Computed values

When Ga2Al2P3As [R3m] is calculated with PBE0, the calculated smallest valence-to-conduction band gap at the same k-point is 2.988 eV.
When ZnV2N4 [Fd-3m] is calculated with r2SCAN+D3(BJ)-ATM, the heat of formation is -0.65 eV/atom.
We ran LDA+SOC on IrCu3 [I4/mmm] and found that its electronic density of states near the Fermi level (within about 0.2 eV) is 0.668 states/eV per atom and its Fermi velocity averaged over the Fermi surface is 2.362 10⁵ m/s.
We ran HSE12s on Mo3Pt [P2/m] and found that its lowest optical phonon frequency at Γ (imaginary shown as negative) is 42.66 1/cm.
When Pd5Al [C2/m] (in the Pd5Sn lattice) is calculated with DFT (r2SCAN), the electronic density of states near the Fermi level (within about 0.2 eV) is 0.789 states/eV per atom.
We ran rVV10 on Ta2Mo2Se5Te3 [P3m1] and found that its heat of formation is -0.45 eV/atom.
We ran hybrid DFT (HSE06) on AlBNP [Pmm2] (ε_[001] = +2.4%, uniaxial) and found that its electronic density of states near the Fermi level (within about 0.2 eV) is 0.153 states/eV per atom and its Fermi velocity averaged over the Fermi surface is 8.925 10⁵ m/s.
We ran SCAN+rVV10 on Mg2CdSe3 [Cmc2_1] (remark: doubtful: it includes the strain energy of another functional's geometry) and found that its heat of formation is -1.18 eV/atom.
We ran BEEF-vdW on AlB2-type ScZn2 and found that its V/N is 17.8 Å³/atom.
We ran DFT-PBEsol on Ga3AlP4 [P-4m2] (under biaxial strain of +1.5% in the (001) plane, other dimensions fixed) and found that its calculated bandgap is 1.39 eV.
We ran DFT (r2SCAN) on cubic spinel ZnV2O4 (remark: not the ground state) and found that its magnetic moment per atom is 0.57 μB/atom.
We ran DFT (r2SCAN) on C54 TiSi2 [Fddd] (-2.4% uniaxial strain along [100]) and found that its electronic density of states near the Fermi level (within about 0.2 eV) is 0.348 states/eV per atom, its energy difference ΔE with respect to the unstrained lattice is 8.482 meV/atom and its σ (uniaxial, tension positive) is -8.436 GPa.
We ran DFT-PBEsol on epsilon-titanium monoxide ((0001) in-plane biaxial strain of +3%) and found that its V/N is 10.5 Å³/atom. Experimentally, unstrained TiO (Fm-3m) has a volume of 9.89 Å³/atom (diffraction).
We ran PET-OMat-S+D3(BJ) (machine-learned potential) on OsSi4P4 [P1] (ε_[010] = +1.5%, uniaxial) and found that its energy difference ΔE with respect to the unstrained lattice is 2.403 meV/atom and its σ (uniaxial, tension positive) is 3.085 GPa.
We ran DFT (r2SCAN) on TiW3 [Fm-3m] and found that its K0 is 262 GPa.
We ran LAK on L12 TiPd3 (ε_[111] = +3%, uniaxial) and found that its energy difference ΔE with respect to the unstrained lattice is 10.11 meV/atom and its σ (uniaxial, tension positive) is 6.775 GPa.